DFT results

[PET-OMAD-S (machine-learned potential)] MgVPd2 in P4/mmm, no. 123: elastic stiffness c44 = 89.23 GPa, isotropic Poisson ratio (VRH) = 0.294, speed of sound (longitudinal, polycrystalline) = 5.286 km/s, isotropic aggregate VS = 2.853 km/s, θD from the mean sound velocity = 388.5 K
[PBEsol] PdCu6Ge in P-6m2, no. 187: ρ(300 K) = 8 μΩ-cm
[PBEsol] TlPbTeI in R3m, no. 160: K0 = 26 GPa
[WC] MgZn5S3Se3 in P3m1, no. 156: volume per atom = 21 Å³ per atom
[MVS] RhNi in P4/mmm, no. 123: D(E) averaged from about 0.2 eV below to about 0.2 eV above EF = 1.665 states/eV per atom, avg. Fermi velocity vF = 3.196 10⁵ m/s
[PET-OMAD-S (machine-learned potential)] SrLaAgIn in F-43m, no. 216: volume per atom = 29 Å³ per atom
[BLYP] Pt5Pd in Cmmm, no. 65: D(E) averaged from about 0.2 eV below to about 0.2 eV above EF = 2.047 states/eV per atom
[rVV10] 1T-platinum diselenide in P-3m1, no. 164: volume per atom = 22 Å³ per atom; vs measured: volume = 20.18 Å³/atom (diffraction)
[MS-B86bl] SrMgO2 in P4/mmm (remark: doubtful): direction-averaged hole mass mh (harmonic mean) = 1.118 m₀
[SOGGA] CoPd3 in P4/mmm, no. 123, +2% biaxial strain in the (001) plane (remark: doubtful): elastic strain energy = 6.387 meV per atom
[PET-OMat-S (machine-learned potential)] Sn2Ge7Si3 in P3m1, no. 156, +1.5% shear strain between [1-100] and [11-20]: elastic strain energy = 0.577 meV per atom, shear stress = 0.519 GPa
[r2SCAN] TaV2C2 in R-3m, no. 166: length of lattice vector a = 3.019 Å, c-axis length = 21.02 Å, density ρ = 9.208 g/cc, mean nearest-neighbour distance = 2.062 Å
[PET-MAD-S 1.6 (machine-learned potential)] AuCu4 in I4/mmm, no. 139: lowest zone-center optical phonon frequency (negative if imaginary) = 106.4 cm⁻¹
[HSE06] RbAuF6 in R-3m, no. 166: θD from the mean sound velocity = 139.9 K
[N12-SX] TaNb in Cmmm, no. 65: D(E) averaged from about 0.2 eV below to about 0.2 eV above EF = 1.068 states/eV per atom, avg. Fermi velocity vF = 6.805 10⁵ m/s
[LDA] Ca2Os2Ge2C in C2/m, no. 12, on the lattice of Ca2Fe2Ge2C: theoretical E_gap = 0.0 eV